Calculated properties

We ran r2SCAN+rVV10 on a neutral native Hf interstitial in HfRe3S4Te4 in R3m, rhombohedral (24-atom cell) and found that its density of states within about 0.4 eV of the Fermi level is 0.347 states/eV per atom.
When BaSr2Zn4(100) surface in Immm, orthorhombic (8.8 Å film) is calculated with r²SCAN, the surface energy is 0.6 J/m².
When CaVB4(11-20) surface in P6/mmm, hexagonal (4.5 Å film) is calculated with BEEF-vdW (remark: doubtful: it includes the strain energy of another functional's geometry), the surface energy is 2.4 J/m².
When a Sn-on-Ga substitution in CaZn3Ga in I4mm, tetragonal (1 in 5) is calculated with r²SCAN, the lattice constant a is 4.207 Å, the lattice constant c is 10.76 Å, the mean distance from the doped site to its 5 nearest neighbours is 2.693 Å and the change in volume per atom is 2.165 %.
When rock salt YBi in Fm-3m, cubic is calculated with HSE, the computed band gap is 0.0 eV. In experiments on it, the band gap is 0 eV (metallic, no gap).
We ran HSE on a Ti-on-In substitution in InAs (1 in 16) and found that its computed widest gap near the Fermi level is 0.373 eV, its computed gap between filled and empty levels is 0.308 eV, its net spin moment of the cell is 1 μB and its largest spin moment on one atom is 0.880 μB. As measured, undoped InAs (sphalerite, F-43m) has a band gap of 0.36 eV (at Γ).
We ran r²SCAN on S substituting for O in Ba2TiMoO6 in I4/mmm (1 in 18) and found that its substitution energy is 4.2 eV.
When a (100) film of BeTl2SiTe4 (about 8 Å thick (on the ordered crystal's own axes)) is calculated with HSE, the computed band gap is 1.0 eV.
When BaV2F6 in P-31m is calculated with SevenNet-l3i5 (machine-learned potential) (remark: not the ground state), the bulk modulus is 62 GPa.
We ran r²SCAN on HfAuAl in P-62m, hexagonal and found that its volume is 18 Å³ per atom.
When Cd4ZrSc3Bi4 in I-42m, tetragonal is calculated with GGA-PBEsol, the density of states within about 0.4 eV of the Fermi level is 0.620 states/eV per atom and the energy of mixing from CdScBi and CdZrBi in the P4/nmm structure is 13.91 meV/atom.
We ran MACE-MPA-0 (machine-learned potential) on Sb4As2TeSe3 in Cm, monoclinic (remark: doubtful: it includes the strain energy of another functional's geometry) and found that its energy of mixing from Sb2AsTe2 and Sb2AsSe2 in the C2/m structure is 5.339 meV/atom.
We ran r2SCAN+SOC on UBC(100) surface in Cmcm, orthorhombic (5.4 Å film) and found that its work function is 3.5 eV.
We ran TM on a neutral vacant Cd site (site 3 of 3) in MgCd5Te6 in R3, rhombohedral (24-atom cell, from the pure elements) (remark: doubtful: it includes the strain energy of another functional's geometry) and found that its defect formation energy is 2.7 eV.
When a neutral S-on-Te antisite (site 4 of 4) in Hf4SSe3Te4 in Pm, monoclinic (24-atom cell) is calculated with HSE06+D3(BJ), the computed widest gap near the Fermi level is 0.273 eV and the computed gap between filled and empty levels is 0.273 eV.
We ran r²SCAN on WRhPt(100) surface in I4mm, tetragonal (5.5 Å film) and found that its surface energy is 2.7 J/m².